Formula & Symmetry & System & Functional & Result & lab value \\
\hline
α-vanadia & - & Ru$_\text{V}$, 1 in 8 & r²SCAN+D3(BJ) & theoretical largest spacing between adjacent energy levels near the Fermi level 0.842 eV; theoretical energy gap between occupied and unoccupied states 0.607 eV & undoped V2O5 (orthorhombic layered (Pmmn)): optical gap 2.3 eV (single crystal, 300 K, transmission EELS) \\
TaNbO$_{5}$ & P2$_{1}$/m, no. 11 & N$_\text{O}$ (next to 3 Nb), 10% N & HSE06 & theoretical largest spacing between adjacent energy levels near the Fermi level 0.456 eV; theoretical energy gap between occupied and unoccupied states 0.456 eV; M$_{tot}$ per cell 1 μB; maximum spin magnetic moment on a single atom 0.574 μB & - \\
ZnIn2S2Se2 & P1 & As substituting for S (site 2 of 2), 1 in 10 & DD-RSH-CAM & theoretical largest spacing between adjacent energy levels near the Fermi level 1.755 eV; theoretical energy gap between occupied and unoccupied states 1.755 eV; M$_{tot}$ per cell 1 μB; maximum spin magnetic moment on a single atom 0.430 μB & - \\
SrPtPoO$_{6}$ & P312, no. 149 & neutral V$_\text{O}$, 27-atom cell & BEEF-vdW & theoretical largest spacing between adjacent energy levels near the Fermi level 1.069 eV; theoretical energy gap between occupied and unoccupied states 0.435 eV & - \\
Pb$_{5}$SSe$_{2}$Te$_{2}$ & Immm, no. 71 & - & rev-vdW-DF2 & theoretical largest spacing between adjacent energy levels near the Fermi level 0.327 eV; theoretical energy gap between occupied and unoccupied states 0.327 eV & - \\
Cs$_{2}$Sr$_{2}$AsBi & P4mm, no. 99 & Sn$_\text{Bi}$, 1 in 4 & r²SCAN+D3(BJ) & theoretical largest spacing between adjacent energy levels near the Fermi level 0.847 eV; theoretical energy gap between occupied and unoccupied states 0.000 eV & - \\
bromine chloride & Cmcm, no. 63 & neutral Br$_\text{Cl}$, 32-atom cell & evGW@r²SCAN & theoretical largest spacing between adjacent energy levels near the Fermi level 4.541 eV; theoretical energy gap between occupied and unoccupied states 4.541 eV & - \\
Ag$_{3}$SbSe$_{3}$ & R-3, no. 148 & P$_\text{Sb}$, 1 in 4 & HSE06 & theoretical largest spacing between adjacent energy levels near the Fermi level 1.072 eV; theoretical energy gap between occupied and unoccupied states 1.072 eV & - \\
Lu$_{2}$S$_{2}$Te & Immm, no. 71 & - & HSE06 & theoretical largest spacing between adjacent energy levels near the Fermi level 2.466 eV; theoretical energy gap between occupied and unoccupied states 2.466 eV & - \\
α-PbO2-type germanium oxide & - & Pb$_\text{Ge}$, 1 in 8 & WC & theoretical largest spacing between adjacent energy levels near the Fermi level 1.427 eV; theoretical energy gap between occupied and unoccupied states 1.427 eV & undoped GeO2 (rutile, P42/mnm): band gap 4.6 eV \\
gallium sesquisulfide & I4$_{1}$md, no. 109 & Ge$_\text{Ga}$, 6.25% Ge & HISS & theoretical largest spacing between adjacent energy levels near the Fermi level 1.759 eV; theoretical energy gap between occupied and unoccupied states 1.286 eV; M$_{tot}$ per cell 1 μB; maximum spin magnetic moment on a single atom 0.211 μB & undoped Ga2S3 (Cc): band gap 2.8 eV \\
Cs$_{2}$PdSeTe & Cm, no. 8 & As$_\text{Te}$, 1 in 7 & HSE06 & theoretical largest spacing between adjacent energy levels near the Fermi level 0.923 eV; theoretical energy gap between occupied and unoccupied states 0.923 eV; M$_{tot}$ per cell 1 μB; maximum spin magnetic moment on a single atom 0.358 μB & - \\